First-principles data

Al_In in WZ InP (substituted fraction x = 1/24) was studied in HSE06, where its calculated widest band gap in the vicinity of the Fermi level equals 1.518 eV and its calculated HOMO-LUMO energy gap ΔE_HL equals 1.518 eV. Experimentally, InP (P63mc) has a band gap of 1.42 eV (nanostructure, 300 K, photoluminescence).

Within PBEsol+D3, CaLaSe₂ in P4/mmm is found to have a N(E) within ~0.4 eV of E_F of 0.337 states/eV per atom, a VRH shear modulus G of 37.21 GPa, a Young's modulus E in the Hill approximation of 94.50 GPa, an elastic stiffness coefficient c11 of 116.4 GPa, an elastic stiffness coefficient c12 of 75.03 GPa and an elastic stiffness coefficient c13 of 16.39 GPa.

Within HSE06, Sn_Al (site 5 of 8) in ordered AlP₀.₅As₀.₅ in P3m1 (substituted fraction x = 1/32) (remark: doubtful) is found to have a net spin magnetic moment per cell of 0.500 Bohr magnetons and a largest local spin magnetic moment μ_spin of 0.093 Bohr magnetons.

BeRu₈Sn₁₅ in Imm2 was studied in r2SCAN, where its lattice parameter a equals 8.927 Å, its unit cell dimension b equals 11.54 Å and its cell parameter along the c axis equals 9.007 Å.

Within r2SCAN, the (110) surface of NiAu in P4/nmm (8.0 Å film) is found to have a total magnetic moment per atom of 0.40 μ_B/atom.

Nb_Mo in MoNi₅ in F4̄3m (substituted fraction x = 1/4) was studied in r2SCAN, where its N(E) within ~0.4 eV of E_F equals 0.883 states/eV per atom.

Within PBEsol, a (100)-oriented Au₂NSr₄ surface in I4/mmm (10.1 Å slab) is found to have an average nearest-neighbor distance of 2.680 Å, a vertical distance between the film's topmost and bottommost nuclei of 7.883 Å and a closest atom–atom distance of 2.384 Å.

A neutral N interstitial in CrN2 in P-6m2 (36-atom cell) was studied in TM, where its net spin magnetic moment per cell equals 1.004 Bohr magnetons and its largest local spin magnetic moment μ_spin equals 0.274 Bohr magnetons.

Within PET-OMat-S (machine-learned potential), a (110)-oriented PPd₈Si₂ surface in C2/m (7.7 Å slab) is found to have a γ_surf of 1.34 J m-2.

Ag_Pt in Ga₂Pt₂Zn in P3̄m1 (5.56% Ag doping) was studied in HSE06, where its N(E) within ~0.4 eV of E_F equals 0.270 states/eV per atom.

Within PBEsol, CoNi₂Si₄V₂ in I4mm is found to have an elastic stiffness coefficient c33 of 278.6 GPa, an elastic stiffness coefficient c44 of 50.37 GPa, a Poisson's ratio (Voigt–Reuss–Hill average) of 0.363, a polycrystalline longitudinal elastic wave velocity v_l of 6.805 km s⁻¹, an aggregate shear-wave velocity V_S of 3.160 km s⁻¹ and a Debye temperature from elastic constants of 449.2 K.

Within r²SCAN+SOC, Mo_Ru⁰ in MoNb₂Ru in P4/mmm (periodic cell with 32 atoms) is found to have a N(E) within ~0.4 eV of E_F of 0.472 states/eV per atom.

Within SevenNet-0 (machine-learned potential), CuLaO₃ in Pbcm is found to have a lowest zone-center optical phonon frequency (negative if imaginary) of 59.10 cm⁻¹.

ordered CdS₀.₆Se₀.₄ in Imm2 was studied in HISS, where its calculated E_g equals 2.08 eV.

Within r²SCAN+SOC, Pt_Rh in RhSi₂Y₂ in C2/m (substituted fraction x = 1/6) (remark: doubtful: it includes the strain energy of another functional's geometry) is found to have a substitution energy of -0.34 eV.

Ge₂TaTi₂ in P4/mbm was studied in r2SCAN, where its N(E) within ~0.4 eV of E_F equals 0.457 states/eV per atom.